Calculated properties

Formula	Symmetry	System	Functional	Result	measured
tungsten triselenide	Pm-3m, No. 221	-	DFT-r2SCAN	near-Fermi-level density of states (DOS, window half-width ≈ 0.2 eV) 0.700 states/eV per atom	-
cubic perovskite strontium titanium oxide	-	+1.6% equibiaxial strain in (001)	PET-OMat-S (machine-learned potential)	atomic volume 12.5 Å³ per atom	unstrained SrTiO3 (Pm-3m): volume 11.91 Å³/atom (diffraction)
Ga5AlP4As2	Cm	-	GFN1-xTB (tight binding)	Debye temperature from elastic constants 337.2 K	-
LiBiS2	P4/mmm	-	DFT-PBEsol	atomic volume 21.1 Å³ per atom	-